Calculated properties

When a (001)-oriented CaCoF<sub>4</sub> surface (No. 88) (5.5-Å-thick slab) is calculated with HSEsol, the maximum local spin moment is 2.650 Bohr magnetons.
We ran DFT (LDA) on a neutral Ga vacancy (site 3 of 4) in Ga4Al4P7As (R3m) (48-atom cell) and found that its maximum local spin moment is 0.499 Bohr magnetons.
When Li-aegirine (LiFeSi<sub>2</sub>O<sub>6</sub>) (No. 15) is calculated with r2SCAN+rVV10 (remark: not the ground state), the maximum local spin moment is 4.050 Bohr magnetons.
When neutral Ga on the P site (Ga<sub>P</sub>) (next to 4 Ga) in InGa<sub>2</sub>Al<sub>3</sub>P<sub>6</sub> (No. 156) (supercell size: 48 atoms) is calculated with DFT (LDA), the maximum local spin moment is 0.004 Bohr magnetons.
We ran hybrid DFT (HSE06) on a (001)-oriented scheelite-type gadolinium vanadate surface (8.5-Å-thick slab) and found that its maximum local spin moment is 6.846 Bohr magnetons.
We ran HISS on LaNiO3 (C2/c) (remark: doubtful) and found that its maximum local spin moment is 1.248 Bohr magnetons.
We ran mBEEF on Sb substituting for Se in CsHSe (R3m) (1 in 16) (remark: doubtful: the result may have an error that comes from the set-up or the analysis) and found that its maximum local spin moment is 0.327 Bohr magnetons.
When CeNiAs (No. 187) is calculated with PBEsol+SOC, the maximum local spin moment is 0.433 Bohr magnetons and the maximum absolute site-resolved orbital moment m<sub>orb</sub> is 0.244 Bohr magnetons.
When a Ga-on-Co substitution (Ga<sub>Co</sub>) (site 2 of 3) in Co<sub>5</sub>Ni<sub>6</sub>Cu (No. 65) (site fraction 1/15) is calculated with HSEsol, the maximum local spin moment is 2.291 Bohr magnetons.
In the lab, Mn3WO6 (Ni3TeO6-type, R3) shows an ordered moment of 4.4 μB (for Mn, 5 K, neutron powder diffraction). We ran Hartree-Fock on Mn<sub>3</sub>WO<sub>6</sub> (No. 148) (remark: not the ground state) and found that its maximum local spin moment is 4.524 Bohr magnetons.
We ran hybrid DFT (HSE06) on the (001) surface of Ca3CrN3 (Cmcm) (7.5 Å film) and found that its maximum local spin moment is 0.927 Bohr magnetons.
We ran vdW-DF2 on InNiO3 (R3c) and found that its maximum local spin moment is 0.819 Bohr magnetons.